First-principles data

In3 O6 Sc1 in R3, rhombohedral by PBE -> lattice constant a 5.523 Å, c-axis lattice parameter 14.71 Å, D_calc 6.221 g/cm3, average nearest-neighbor distance ⟨d_NN⟩ 2.127 Å, average distance d_avg from In to the 6 nearest atoms 2.224 Å
Al2 Ti1, (010) surface slab, thickness ~12 Å, Ru replacing the outermost Al atoms by PBEsol -> WF 4.4 eV
La1 Lu1 O3(11-20) slab in P3m1, trigonal, t_film = 7.5 Å by SCAN -> conduction band minimum below the vacuum level 1.1 eV
Ta8N5 in P4/mmm by PBEsol -> near-Fermi-level density of states (DOS, window half-width ≈ 0.4 eV) 0.525 states/eV per atom
Cd4 Se3 Te1 in P-43m, cubic by bond-order (force field) -> volume per atom 29 A^3/atom
hexagonal NbSi2(0001) slab, t_film = 4.4 Å by PET-OMAD-S (machine-learned potential) -> surface formation energy 2.1 J/m2
SnGeO4 in P2/c, (001) surface, 10.1 Å film by r2SCAN -> conduction band minimum below the vacuum level 6.6 eV
Al2 Rh1 Ru1(1 1 0) slab in P4/mmm, tetragonal, t_film = 8.4 Å by BLYP (remark: doubtful: it includes the strain energy of another functional's geometry) -> surface formation energy 1.5 J/m2
Al1 As1 Ga1 Sb1 in P3m1, trigonal by PBEsol (remark: doubtful: the cell and its end members may not have kept one structure) -> alloy formation enthalpy from the P3m1 parent compounds GaAlSb2 and GaAlAs2 15.37 meV atom⁻¹
Ge2CO2 in I-4m2, sheet, 1 layer by PBE+D3(BJ) -> conduction band minimum below the vacuum level 5.9 eV
Ni1 Pt1 Si2(1 0 0) slab in Pmn2_1, orthorhombic, t_film = 5.2 Å by PBEsol -> near-Fermi-level density of states (DOS, window half-width ≈ 0.2 eV) 0.468 states/eV per atom
Ge1 Si1 Ti1(0 0 1) slab in C2/c, monoclinic, t_film = 8.7 Å by PBE -> average nearest-neighbor distance ⟨d_NN⟩ 2.533 Å, slab thickness between the outermost nuclei 6.961 Å, minimum atomic pair distance r_min 2.441 Å
graphite (C) in P63/mmc, sheet, 2 layers by LDA -> lowest optical-branch frequency at the BZ center (negative for an imaginary mode) 31.64 cm-1
Si8 Ti3 W1 in C2, monoclinic, germanium substituting for silicon (GeSi) (next to 2 Si and 4 Ti), 1 out of 24 by PBEsol -> near-Fermi-level density of states (DOS, window half-width ≈ 0.4 eV) 0.411 states/eV per atom
InGa3Se4 in P3m1, neutral In interstitial, under -1% of biaxial strain in the (0001) plane, 32-atom cell, from the pure elements by rev-vdW-DF2 (remark: doubtful: it includes the strain energy of another functional's geometry) -> energy of formation 2.0 eV
Ni1 Si1(0 1 0) slab in Pmmn, orthorhombic, t_film = 11.5 Å by PET-OMat-S (machine-learned potential) -> surface formation energy 1.6 J/m2
TiTaC2 in R-3m, (11-20) surface, 4.6 Å film by PBEsol -> WF 4.1 eV
Nb5 Sb4(0 0 1) slab in I4/m, tetragonal, t_film = 7.1 Å by PBE -> WF 4.3 eV
Bi2 Mn1 Te4 in R-3m, rhombohedral, free-standing 2D crystal, 1 monolayer by TPSS -> ionization energy 4.8 eV
Pb2SeTe in R-3m by TPSS -> calculated largest gap near E_F 0.678 eV, calculated occupied-unoccupied gap 0.678 eV [experimental value: PbSe0.5Te0.5 (alloy, Fm-3m): band gap = 0.3 eV (300 K, optical gap)]
As1 B1 C2 in Pmm2, orthorhombic, biaxially strained by +1% in the (100) plane by PBE -> near-Fermi-level density of states (DOS, window half-width ≈ 0.4 eV) 0.028 states/eV per atom
alpha-WSi2, molybdenum substituting for tungsten (MoW), doped at 1 in 9, biaxially strained by -3.6% in the (001) plane by PBEsol -> lattice constant a 3.089 Å, c-axis lattice parameter 7.954 Å, average distance from the impurity site to the 10 nearest atoms 2.571 Å, change in average atomic volume -0.027 %
Al1 Ga1 N2 in Cm, monoclinic by PET-OMAD-S (machine-learned potential) -> Hill shear modulus 106.8 GPa, E_Hill 269.7 GPa, Poisson's ratio (Voigt–Reuss–Hill average) 0.263, theoretical Vickers hardness (H_v, empirical model) 16.13 GPa, polycrystalline longitudinal sound velocity 8.367 km s⁻¹, polycrystalline transverse sound velocity 4.747 km s⁻¹
NaCl-type NaH(1 1 0) slab, t_film = 8.5 Å by HSE06 -> calculated minimum direct band gap 4.377 eV